Simulation summary

| crystal | space group | system | theory | remark | result | measured |
|---|---|---|---|---|---|---|
| ordered ZrTa0.5Nb0.5Te4 | P-3m1 | neutral missing Zr atom (v_{Zr}), 36-atom cell, chemical potentials of the pure elements | rVV10 | - | E_form 4.24 eV | - |
| GeSSe | Pmm2 | 2D sheet, 2 ML | MS1 | - | computed band gap 0.52 eV | - |
| Ra2TeH2 | I4/mmm | - | HSE06 hybrid DFT | - | volume 29.2 Å³ per atom | - |
| YNi2Ga (11-20) surface | R-3m | thickness t = 12.3 Å | r2SCAN meta-GGA | - | mean density of states in a window of roughly ±0.2 eV centred on E_F 0.683 states/eV per atom | - |
| InGaAs2 | P-4m2 | neutral In-on-Ga antisite, 32-atom cell, from the pure elements | HSE06 hybrid DFT | doubtful: it includes the strain energy of another functional's geometry | E_form 0.22 eV | - |
| AgGeSiP3 | P1 | - | r2SCAN meta-GGA | - | cell parameter a 3.753 Å; b-axis length 5.609 Å; lattice constant c 6.641 Å; D_calc 4.150 g/cm3; mean nearest-neighbor separation 2.282 Å; mean separation ⟨d⟩ between germanium and its 4 closest neighbors 2.342 Å | - |
| InSbS2Se | P21/m | - | HSEsol | - | computed band gap 1.93 eV | - |
| ordered Zr0.75Ti0.25Rh (110) surface | P4/mmm | thickness t = 8.8 Å | DFT (PBEsol) | - | surface energy σ 1.79 J/m^2 | - |
| ZnV2O6 | Amm2 | - | PBEsol+U | - | elastic Debye temperature θ_D 310.4 K | - |
| Nb2MoCrN4 | Pm | neutral missing N atom (v_{N}) (next to 3 Mo and 3 Nb), 32-site supercell | r2SCAN meta-GGA | - | mean density of states in a window of roughly ±0.4 eV centred on E_F 0.314 states/eV per atom; total spin magnetic moment of the cell 0.089 μB; max. atomic spin moment m_s 2.380 μB | - |
| ordered MgIn0.8Ga0.2 | P4/mmm | Pb on the In site (Pb_{In}) (site 2 of 2), 1 in every 16 substituted | DFT-LDA | doubtful | mean density of states in a window of roughly ±0.4 eV centred on E_F 0.370 states/eV per atom | - |
| ReOF2 | C2/m | 2D sheet, 2 ML | v2-sregTM | - | mean density of states in a window of roughly ±0.2 eV centred on E_F 0.193 states/eV per atom | - |
| HfPdCuSi2 | I-4m2 | (100) surface, 3.8 Å film | r2SCAN meta-GGA | - | computed band gap 0.00 eV | - |
| Hf3RhCoCuAl3 | P-6 | neutral Cu-on-Hf antisite, 27-atom cell | MS0 | - | mean density of states in a window of roughly ±0.4 eV centred on E_F 0.475 states/eV per atom | - |
| chalcopyrite CuBS2 | - | Ni on the Cu site (Ni_{Cu}), 1 in every 8 substituted | DD-PBE0 | - | computed width of the largest electronic gap close to E_F 1.856 eV; computed energy of the lowest unoccupied state relative to the highest occupied state 1.856 eV; total spin magnetic moment of the cell 1 μB; max. atomic spin moment m_s 0.796 μB | undoped CuBS2 (I-42d): band gap = 3.61 eV (powder, UV-Vis diffuse reflectance) |
| ordered BaMo0.5W2.5Se3 | Pm | - | DFT (PBEsol) | - | volume 21.9 Å³ per atom | - |
| Te4O9 | R-3 | Pd substituting for Te (6-fold site), 1 in 8 | SOGGA11 | doubtful: it includes the strain energy of another functional's geometry | ΔE_sub 5.79 eV | - |
| ordered In0.5Ga0.5BAs2 | P1 | - | optB88-vdW | - | computed energy of the lowest unoccupied state relative to the highest occupied state 0.147 eV | - |
| Mg8La (110) surface | I4/mmm | thickness t = 13.6 Å | optB88-vdW | - | computed band gap 0.00 eV | - |
| Ag2GeSSe2 (010) surface | Cmc21 | thickness t = 10.7 Å | mTASK | - | computed band gap 1.52 eV | - |
| ScTiAl6 | P4/mmm | Cd on the Al site (Cd_{Al}) (next to 8 Al, 2 Sc and 2 Ti), 1 in every 24 substituted | PET-OMAD-S (machine-learned potential) | - | ΔE_sub 0.39 eV | - |
| Ra2PdO3 | Immm | - | r2SCAN+D3(BJ)-ATM | - | formation energy from the elements -2.08 eV atom⁻¹ | - |
| La2P2SeS | Pnma | - | r2SCAN meta-GGA | - | D_calc 5.139 g/cm3; mean nearest-neighbor separation 2.709 Å; cell parameter a 5.818 Å; b-axis length 5.698 Å; lattice constant c 17.58 Å; mean separation ⟨d⟩ between sulfur and its 5 closest neighbors 3.012 Å | - |
| VMo8 | I4/mmm | - | DFT (PBEsol) | - | mean density of states in a window of roughly ±0.2 eV centred on E_F 0.554 states/eV per atom; shear modulus (VRH average) 124.1 GPa; Hill Young's modulus E_H 323.2 GPa; elastic stiffness c11 491.1 GPa; elastic stiffness c12 168.5 GPa; elastic stiffness c13 160.9 GPa | - |